Computed values

Calculations on V2S3Te (P3m1) (on the lattice of Mo2S3Te) with r2SCAN+rVV10 yield a magnetization M of 0.3 μB/atom.

Calculations on KVS2 (R3m) (on the lattice of KVSe2) with PBEsol yield a magnetization M of 0.5 μB/atom.

With RPBE, we obtain for cubic Laves phase YFe2 a magnetization M of 1.1 μB/atom. Measurements on it find a saturation moment per atom of 0.97 μB.

Calculations on LaNi4Cu (P-6m2) with LDA yield a magnetization M of 0.0 μB/atom.

Calculations on BiSbNi2O6 (R3) with PBE+U yield a magnetization M of 0.0 μB/atom.

Calculations on MnFePd3Ni3 (P-4m2) (uniaxially strained by +1% along [110], zero transverse strain) with PBE yield a magnetization M of 1.2 μB/atom.

Calculations on FeNiGe2 (Pmc2_1) ((001) in-plane biaxial strain of -2.25%, no out-of-plane cell relaxation) with PBEsol yield a magnetization M of 0.2 μB/atom.

Calculations on Fe2P3O10 (P2_1/m) with r2SCAN yield a magnetization M of 0.0 μB/atom.

Calculations on VSbS3 (P3m1) with rev-vdW-DF2 yield a magnetization M of 0.4 μB/atom.

With PBE+U, we obtain for Na4VCr3O8 (C2/m) a magnetization M of 0.1 μB/atom.

With PBEsol, we obtain for CaCoNiBi2 (I-4m2) a magnetization M of 0.2 μB/atom.

With LAK, we obtain for sodium ferrite (NaFeO2) (C2/m) ((001) in-plane biaxial strain of -0.75%) a magnetization M of 0.0 μB/atom. Measurements on unstrained NaFeO2 (R-3m) find a saturation moment per atom of 1.25 μB (in a saturating field, pulsed-field magnetization to 25 T).

Calculations on CoNi2Cu (P2/m) (-2.4% uniaxial strain along [010]) with PBEsol yield a magnetization M of 0.7 μB/atom.

With PBEsol, we obtain for Fe3PtNi8 (Pmmm) ((100) in-plane biaxial strain of +3%, no out-of-plane cell relaxation) a magnetization M of 1.2 μB/atom.

Calculations on SrCaFeNbO6 (F-43m) with PBE (remark: not the ground state; doubtful) yield a magnetization M of 0.5 μB/atom.

Calculations on TiMo2ReS8 (P3m1) with PBE+D3(BJ) yield a magnetization M of 0.0 μB/atom.